With GGA-PBE, we obtain for a 2D slab of SnZnTe2 (strained +3% along both in-plane axes) (remark: doubtful) an ionization energy of 5.65 eV.
With GW (G0W0@PBEsol), we obtain for anatase hafnium(IV) oxide (space group I41/amd, #141) a calculated direct band gap of 6.660 eV. As measured, HfO2 (monoclinic, P21/c) has a smallest direct gap of 5.61 eV (powder, 300 K, diffuse reflectance).
With GGA-PBEsol, we obtain for PdCoNi6 (space group R-3m, #166) a ΔH_f of 0.13 eV per atom.
With GFN1-xTB (tight binding), we obtain for Co3NiSi8 (space group C2/m, #12) (+1% (001) biaxial strain) a volume of 14.0 Å³/atom.
Calculations on PbHg2Zn2S5 (space group Imm2, #44) with MACE-MPA-0 (machine-learned potential) yield a lowest Γ-point phonon frequency excluding acoustic modes (imaginary reported as negative) of 19.78 1/cm.
With PET-OMat-S (machine-learned potential), we obtain for PtNi2 (space group I4/mmm, #139) (uniaxially strained by -0.8% along [110]) a volume of 12.5 Å³/atom.
With RPBE, we obtain for Mg2CdHgTe4 (space group Cm) (+1.5% biaxial strain in the (001) plane) a volume of 37.6 Å³/atom.
Calculations on ordered In0.75Ga0.25Se (space group P3m1, #156) (+1% (0001) biaxial strain) with PET-OMAD-S+D3(BJ) (machine-learned potential) yield an elastic strain energy of 1.441 meV atom⁻¹ and an average in-plane stress (σ_xx + σ_yy)/2 (tensile > 0) of 0.853 GPa.
Calculations on Li2MgPb (space group Fm-3m) with GGA-PBEsol yield a stiffness matrix element C44 of 41.20 GPa and a Poisson's ratio (Voigt–Reuss–Hill average) of 0.243.
With PET-MAD-S 1.6 (machine-learned potential), we obtain for ZrTiSi4 (space group F222) a volume of 15.3 Å³/atom.
Calculations on ordered GaP0.2As0.8 (space group I-4, #82) with PET-OMat-S (machine-learned potential) (remark: without LO-TO splitting) yield a top zone-centre optical mode of 332 1/cm.
With PET-OMAD-S (machine-learned potential), we obtain for rock-salt zirconium(III) nitride (space group Fm-3m, #225) (ε = +2% along [110], all other strain components zero) an elastic strain energy of 5.604 meV atom⁻¹ and a σ (uniaxial, tension positive) of 7.547 GPa.
With GGA-PBEsol, we obtain for lead hafnium oxide (PbHfO3) (space group P4mm, #99) a calculated electronic band gap of 2.19 eV. Experiment gives PbHfO3 (perovskite, Pbam) a band gap of 3.4 eV (optical measurement).
Calculations on CoNiCu2 (space group P4mm) (-3.6% biaxial strain in the (001) plane) with DFT-LDA yield a density of states N(E) averaged over approximately E_F ± 0.2 eV of 0.781 states/eV per atom, an average v_F of 3.418 10⁵ m/s, a spin polarisation in the vicinity of the Fermi level of -41.55 %, a highest spin moment of any atom of 1.361 μB, an elastic strain energy of 23.34 meV atom⁻¹ and an average in-plane stress (σ_xx + σ_yy)/2 (tensile > 0) of -10.65 GPa.
With PET-MAD-S 1.6 (machine-learned potential), we obtain for TiPdAgAl (space group F-43m, #216) a volume of 15.7 Å³/atom.
Calculations on Y2Ga2AlInN6 (space group P1) (+1.6% biaxial strain in the (001) plane) with GGA-PBE yield a volume of 14.3 Å³/atom.
Calculations on Zr2PtNi (space group Amm2) (+0.75% biaxial strain in the (001) plane) with GGA-PBEsol yield a volume of 17.7 Å³/atom.
With GGA-PBE, we obtain for LaBiAl2O6 (space group P4/mmm, #123) a ρ_calc of 7.538 g/cm³, an avg. NN distance r_NN of 2.054 Å, a unit-cell edge length a of 3.801 Å, a unit-cell parameter c of 7.591 Å and an average Bi-site bond length (12 nearest neighbors) of 2.689 Å.
Calculations on cotunnite titanium(IV) oxide with MS2 yield a calculated electronic band gap of 2.16 eV. Experiment gives TiO2 (phase not stated) a band gap of 3.03 eV (0 K, direct).
With GGA-PBE, we obtain for double perovskite ScPb2SbO6 a K_0 of 139 GPa.
With GGA-PBE, we obtain for SnGe (space group P63mc) a volume of 29.8 Å³/atom.
With r2SCAN+D3(BJ), we obtain for AgAlPCl (space group R3m, #160) a calculated electronic band gap of 0.44 eV.
Calculations on delafossite CuInO2 (space group R-3m) (-3% uniaxial strain along [0001], other dimensions held) with DFT-LDA yield a calculated direct band gap of 0.732 eV.
Calculations on ordered ZrNCl0.5Br0.5 (space group Pmm2, #25) (+0.8% (001) biaxial strain) with PBE+D3(BJ) yield a unit-cell edge length a of 3.594 Å, a cell length b of 4.149 Å, a unit-cell parameter c of 8.307 Å, a ρ_calc of 4.368 g/cm³, an avg. NN distance r_NN of 2.330 Å and a shortest N nearest-neighbour distance of 2.151 Å.
Calculations on SrBaRhO4 (space group I4mm, #107) (-2.4% (001) biaxial strain) with GGA-PBEsol yield a calculated electronic band gap of 0.00 eV.
With RPBE, we obtain for ordered PbHf0.5Ti0.5O3 (space group I4mm, #107) (+1% (100) biaxial strain) a direction-averaged hole mass m_h (harmonic mean) of 0.545 m_e.
With DFT-LDA, we obtain for CuAl2-type Ta2Ni (remark: doubtful: it includes the strain energy of another functional's geometry) a ΔH_f of -0.24 eV per atom.
With GGA-PBEsol, we obtain for indium mononitride (InN) (under biaxial strain of -2.25% in the (11-20) plane, other dimensions fixed) an elastic strain energy of 16.13 meV atom⁻¹ and an average in-plane stress (σ_xx + σ_yy)/2 (tensile > 0) of -7.499 GPa.
With GGA-PBEsol, we obtain for YNiBi (space group F-43m, #216) (in the unit cell of YPtBi) a VRH shear modulus G of 35.10 GPa, a polycrystalline Young's modulus (Hill) of 85.77 GPa, a stiffness matrix element C11 of 111.7 GPa, a stiffness matrix element C12 of 21.23 GPa, a stiffness matrix element C44 of 29.61 GPa and a highest spin moment of any atom of 0.000 μB.
Calculations on a 2D slab of WReS4 with DFT-LDA yield a density of states N(E) averaged over approximately E_F ± 0.2 eV of 0.576 states/eV per atom.
Calculations on niobium(V) chloride (NbCl5) (space group P21/c, #14) with HSE yield a calculated direct band gap of 3.319 eV. Measurements on NbCl5 (C2/m) find a band gap of 2.7 eV.
Calculations on KBBF (KBe2BO3F2) with PBEsol+D3(BJ) yield a calculated direct band gap of 5.963 eV. Experiment gives it an optical gap of 8.43 eV (UV absorption edge).